compound  symmetry  case  theory  result  measured
WCrMn4  No. 216  Sb replacing Cr, substituted fraction x = 1/4  DFT (PBEsol)  cell parameter a 6.555 Å; avg. dopant–NN distance (16 neighbors) 2.803 Å; change in cell volume per atom 2.313 %  -
Ba2GeAs2  No. 14  -  DFT (r2SCAN)  cell parameter a 8.805 Å; unit cell dimension b 9.760 Å; unit-cell edge length c 7.714 Å  a = 8.757 Å (on the paper's own axes)
Ti10Ge7  No. 162  Ta replacing Ti (site 2 of 3), substituted fraction x = 1/20  DFT (r2SCAN)  cell parameter a 7.675 Å; unit-cell edge length c 5.314 Å; avg. dopant–NN distance (8 neighbors) 2.728 Å; change in cell volume per atom 0.166 %  -
CaAuBi2  No. 129  -  DFT (r2SCAN)  cell parameter a 4.697 Å; unit-cell edge length c 9.745 Å  -
RbMg4Sb3  No. 166  -  DFT (r2SCAN)  cell parameter a 4.740 Å; unit-cell edge length c 38.86 Å  -
HfCoAl  P31m  Ru substituting for Co (9-fold site), 1 in 9  DFT (r2SCAN)  cell parameter a 6.906 Å; unit-cell edge length c 3.342 Å; avg. dopant–NN distance (9 neighbors) 2.701 Å; change in cell volume per atom 1.205 %  -
Mn5Si3-type Ti5Si3  -  Sn replacing Si, substituted fraction x = 1/12  DFT (r2SCAN)  cell parameter a 7.490 Å; unit-cell edge length c 5.146 Å; avg. dopant–NN distance (11 neighbors) 2.809 Å; change in cell volume per atom 2.004 %  -
Sr2Zn6In  P-3m1  -  DFT (r2SCAN)  cell parameter a 5.987 Å; unit-cell edge length c 6.116 Å; theoretical density 5.968 g/cm³; average nearest-neighbor distance 2.767 Å; mean Sr–neighbor distance (18 nearest neighbors) 3.477 Å  -